At the PBEsol level, SiSn (space group F-43m) shows a cell volume per atom of 27.0 Å³/atom.
According to SevenNet-0 (machine-learned potential), hcp Sn (space group P63/mmc, No. 194) (at 3 GPa) has a cell volume per atom of 26.4 Å³/atom. Experimentally, Sn (I41/amd) at ambient pressure has a volume of 27.06 Å³/atom (298 K, diffraction).
According to PET-OMAD-S+D3(BJ) (machine-learned potential), SnZrS3Se (space group P3m1, No. 156) (at 6 GPa) has a cell volume per atom of 19.4 Å³/atom.
According to rigid-ion Morse (force field), GeSi3O8 (space group C2, No. 5) (+0.8% biaxial strain in the (001) plane) has a cell volume per atom of 14.8 Å³/atom.
At the PET-OMat-S (machine-learned potential) level, AlSc3N4 (space group C2/m, No. 12) (-2.4% biaxial strain in the (001) plane) shows a cell volume per atom of 10.5 Å³/atom.
According to AM05, Cs2AgYI6 (space group Fm-3m) has a cell volume per atom of 43.3 Å³/atom.
According to PBE, MoW2Si6 (space group C2/m, No. 12) (-4.5% biaxial strain in the (001) plane) has a cell volume per atom of 12.8 Å³/atom.
According to r2SCAN, Ir2GeSi2 (space group I4/mmm) (+2.25% biaxial strain in the (001) plane) has a cell volume per atom of 16.4 Å³/atom.
According to LDA, Ge2Si (space group Imm2) (at 4 GPa) has a cell volume per atom of 20.1 Å³/atom.
According to PET-OMAD-S (machine-learned potential), Ga4P3As (space group Cm, No. 8) has a cell volume per atom of 20.7 Å³/atom.
At the LDA level, TaHf2TiO8 (space group Pmmm, No. 47) shows a cell volume per atom of 11.5 Å³/atom.
According to MACE-MPA-0 (machine-learned potential), RuRh (space group P3m1) has a cell volume per atom of 13.9 Å³/atom.
At the AM05 level, MgZn (space group Pm-3m) (at 7.5 GPa) shows a cell volume per atom of 15.6 Å³/atom.
According to GFN1-xTB (tight binding), AlB5P6 (space group P-62m) has a cell volume per atom of 17.5 Å³/atom.
At the SevenNet-l3i5 (machine-learned potential) level, MoTiC2 (space group Pmm2, No. 25) shows a cell volume per atom of 10.3 Å³/atom.
At the SevenNet-l3i5 (machine-learned potential) level, ZnNa4Te2Cl2 (space group I4/mmm, No. 139) shows a cell volume per atom of 27.7 Å³/atom.
According to PBEsol, SnRuPb2O6 (space group P4/mmm, No. 123) has a cell volume per atom of 12.8 Å³/atom.
At the LDA level, SnGaMn6C2 (space group P4/mmm, No. 123) shows a cell volume per atom of 10.8 Å³/atom.
According to MACE-MPA-0 (machine-learned potential), marcasite-type RuAs2 (space group Pnnm, No. 58) has a cell volume per atom of 17.1 Å³/atom. As measured, it has a volume of 16.61 Å³/atom (diffraction).
According to PBE+D3(BJ), WSnS4 (space group P-6m2, No. 187) has a cell volume per atom of 19.5 Å³/atom.
According to PET-OMat-S (machine-learned potential), ZnYbS2 (space group R-3m, No. 166) (at 8 GPa) (remark: doubtful: it relaxed to a cell whose proportions differ from the given one's by over 8%) has a cell volume per atom of 17.4 Å³/atom.
According to PBEsol, Fe3AlH (space group Pm-3m) (spins ferromagnetic) has a cell volume per atom of 9.6 Å³/atom.
According to MACE-MPA-0 (machine-learned potential), ScLuTa2O8 (space group P2) has a cell volume per atom of 12.3 Å³/atom.
At the SevenNet-l3i5 (machine-learned potential) level, Li2BiSbTe4 (space group Pmma) shows a cell volume per atom of 30.0 Å³/atom.
According to r2SCAN, orthorhombic RuB2 has a cell volume per atom of 9.0 Å³/atom. In the lab, it shows a volume of 8.97 Å³/atom (diffraction).
At the PBE level, Nb2SiC (space group P4/mmm, No. 123) (-2% biaxial strain in the (001) plane) shows a cell volume per atom of 13.7 Å³/atom.
At the PBEsol level, NiRu (space group P4/mmm, No. 123) shows a cell volume per atom of 11.9 Å³/atom.
At the rev-vdW-DF2 level, TeBr2 (space group P42/mnm, No. 136) shows a cell volume per atom of 40.6 Å³/atom.
According to PBEsol, Ge3Si3N8 (space group P-6, No. 174) (-1% biaxial strain in the (0001) plane) has a cell volume per atom of 11.2 Å³/atom.
At the r2SCAN level, OsNbO4 (space group Cmmm, No. 65) (+1% uniaxial strain along [100]) shows a cell volume per atom of 11.3 Å³/atom.
At the PBEsol level, Al2BN3 (space group P3m1, No. 156) shows a cell volume per atom of 9.0 Å³/atom.
According to PET-OMAD-S (machine-learned potential), BiSbTe3 (space group Immm, No. 71) has a cell volume per atom of 31.7 Å³/atom.